Crystal; Symmetry; Case; Theory; Remark; Result; lab value
Ti3Pt3GeSi2; P-62m; -; PET-OMat-S (machine-learned potential); -; "VRH shear modulus G 62.97 GPa; Hill-averaged Young's modulus 168.5 GPa; elastic constant C11 254.2 GPa; elastic constant C12 138.3 GPa; elastic constant C13 140.6 GPa; elastic constant C33 215.7 GPa"; -
Si2CGe; P3m1, no. 156; B on the C site (site 2 of 2), doped with 25% boron; DFT-PBEsol; -; "a-axis lattice constant 3.440 Å; c lattice constant 11.95 Å; mean dopant–neighbour distance over the 4 closest atoms 2.020 Å; volume change per atom 2.442 %"; -
WMoO6; Pm, no. 6; two-dimensional (2D) nanosheet, 1 ML; rVV10; doubtful; electron affinity (EA) 7.01 eV; -
gamma-copper(I) bromide; -; I on the Br site, 1/16 substitution; DFT-r2SCAN; -; "calculated maximum bandgap in the neighbourhood of the Fermi energy 0.944 eV; calculated E_gap (HOMO-LUMO) 0.944 eV"; undoped CuBr (F-43m): band gap 3.08 eV
pyrite-type gold diantimonide(0 0 1) slab; -; 10.0 Å thick film; PBE+D4; -; electronic density of states near the Fermi level (within about 0.2 eV) 0.364 states/eV per atom; -
Al2InN3(10-10) slab; P-3m1, no. 164; 5.2 Å thick film; DFT-HSE06; doubtful: the k-points may have missed a band edge, or a crossing of bands; electron affinity (EA) 3.71 eV; -
Pb2SeTe; P4mm, no. 99; neutral Se vacancy, 32-atom cell, μi = μi(pure element); DFT (LDA); -; ΔEf 2.21 eV; -
cubic perovskite calcium zirconate; -; Nb on the Zr site, doped with 25% niobium; DFT-PBEsol; doubtful; "net spin magnetic moment per cell 0.001 μ_B; maximum spin magnetic moment on a single atom 0.000 μ_B"; -
B3 zinc oxide(1 1 0) slab; -; 8.1 Å thick film; DFT-PBEsol; -; electron affinity (EA) 4.78 eV; ZnO (P63mc): electron affinity 4.3 eV (n-type)
InSe; R3m; sheet, 2 layers; HSE06@PBE; -; ionization potential (IP) 6.00 eV; -
Ga4SeS3; Cm; sheet, 2 layers; PBE0@PBE; doubtful; electron affinity (EA) 3.27 eV; -
SnSi5C4Ge2; P3m1, no. 156; Ga on the Si site (site 3 of 5), doped with 5% gallium; PBE+D3(BJ); -; electronic density of states near the Fermi level (within about 0.4 eV) 0.121 states/eV per atom; -
AlGaSb2; P-4m2, no. 115; -; PET-MAD-S 1.6+D3(BJ) (machine-learned potential); -; ΔH_mix relative to AlSb (F-43m) and GaSb (F-43m) 5.776 meV/atom; -
hafnium silicate; P21, no. 4; B on the Si site (site 1 of 2), 1/4 substitution; DFT-r2SCAN; -; "net spin magnetic moment per cell 1 μ_B; maximum spin magnetic moment on a single atom 0.325 μ_B"; -
alpha-GeSe; Pnma; -; HSE06@PBE; -; calculated VBM–CBM gap 1.16 eV; band gap 1.2 eV (optical)
SbNbS4; P2/m, no. 10; two-dimensional (2D) nanosheet, 3-layer-thick film; DFT-PBE; -; work function 5.61 eV; -
In3TeSeS; -; two-dimensional (2D) nanosheet; DFT-PBEsol; doubtful: it includes the strain energy of another functional's geometry; enthalpy of mixing from the two-dimensional end members In3Se2S and In3Te2S of the same structure type -1.771 meV/atom; -
Ga7FeSe8; Cm, no. 8; intermediate pair configuration; optB88-vdW; doubtful: the moment doesn't fit the electron count, so bands are partly filled on this k-mesh; "net spin magnetic moment per cell 7.543 μ_B; maximum spin magnetic moment on a single atom 3.191 μ_B"; -
L11 NiCu(11-20) slab; -; 7.4 Å thick film; MACE-MPA-0 (machine-learned potential); -; surface energy σ 2.08 J/m²; -
wurtzite ZnSe; P63mc; (11-20) surface, 6.0 Å film; DFT-PBEsol; -; "mean NN distance 2.388 Å; distance between the top and bottom atomic planes of the slab 4.271 Å; shortest interatomic contact 2.365 Å"; -
NbVN2(11-20) slab; P3m1, no. 156; 7.7 Å thick film; WC; -; work function 3.71 eV; -
TaWS2Te2; Cm, no. 8; -; rev-vdW-DF2; -; formation energy per atom -0.59 eV/atom; -
PtPdSi2(0 1 0) slab; Pmc21, no. 26; 18.2 Å thick film; revPBE; -; electronic density of states near the Fermi level (within about 0.2 eV) 0.413 states/eV per atom; -
SrPtGe3; I4mm, no. 107; neutral Sr vacancy, 25-atom cell, μi = μi(pure element); DFT-PBEsol; -; ΔEf 3.44 eV; -